| Formula | Space group | System | lab value | Method | Remark | Result |
|---|---|---|---|---|---|---|
| WRe | Cmmm | (100) in-plane biaxial strain of +2% | - | SevenNet-l3i5 (machine-learned potential) | - | lowest optical-branch frequency at the BZ center (negative for an imaginary mode) 47.87 1/cm |
| ordered MoSe1.5Te0.5 | P3m1 | -2.25% biaxial strain parallel to (0001), zero out-of-plane strain | - | PBE+D3(BJ) | - | mean NN distance 2.547 angstrom; shortest center-to-vertex distance in the Mo coordination polyhedron 2.512 angstrom; maximum first-shell bond length around molybdenum 2.694 angstrom |
| TaP | P-6m2 | - | - | MACE-MPA-0 (machine-learned potential) | - | volume 15 Å³ per atom |
| AgO2 | Cmcm | - | - | PBE+D3(BJ) | - | DOS within ~0.2 eV of E_F 0.685 states/eV per atom |
| Hg3Zn3SeTe5 | P3m1 | - | - | MACE-MPA-0+D3(BJ) (machine-learned potential) | - | lowest optical-branch frequency at the BZ center (negative for an imaginary mode) 17.79 1/cm |
| zinc blende CdTe | - | - | volume 34.01 Å³/atom (diffraction) | LDA | - | volume 33 Å³ per atom |
| ordered InSe0.75S0.25 | P3m1 | - | - | PBEsol+D3(BJ) | doubtful: it includes the strain energy of another functional's geometry | formation enthalpy -0.5 eV per atom |
| TiO2-II | - | +2% biaxial strain parallel to (100), zero out-of-plane strain | - | LDA | - | mean NN distance 1.879 angstrom; shortest center-to-vertex distance in the O coordination polyhedron 1.879 angstrom; maximum first-shell bond length around oxygen 2.090 angstrom |
| LiAg3Al4O8 | C2 | - | - | GGA-PBEsol | - | conduction-band effective mass 0.43 m_e |
| ordered Zr0.25Ti0.75Si0.5Ge0.5 | Pm | (001) in-plane biaxial strain of -1.5% | - | PET-OMat-S (machine-learned potential) | - | E_strained − E_unstrained 5.400 meV per atom; mean in-plane stress (negative in compression) -3.557 GPa |
| HfMoRu2N2 | P4mm | - | - | GGA-PBEsol | - | volume 12 Å³ per atom |
| InLiO | P4/mmm | - | - | SevenNet-0 (machine-learned potential) | - | formation enthalpy -1.1 eV per atom |
| Sb2Te3 | C2/c | - | - | PBE+D3(BJ) | - | DOS within ~0.2 eV of E_F 0.374 states/eV per atom; E − E(C2/m) 57.38 meV per atom |
| rutile ZnF2 | - | -3% uniaxial strain parallel to [001] | - | GGA-PBE | - | E_strained − E_unstrained 4.224 meV per atom; uniaxial stress (tension positive) -3.553 GPa |
| ordered PdGe0.5Si0.5 | P21/m | fixed Ni2GeSi cell | - | GGA-PBEsol | - | DOS within ~0.2 eV of E_F 0.216 states/eV per atom |
| KInF4 | I-4m2 | - | - | HSE03 | - | calculated direct gap E_g,dir 5.911 eV |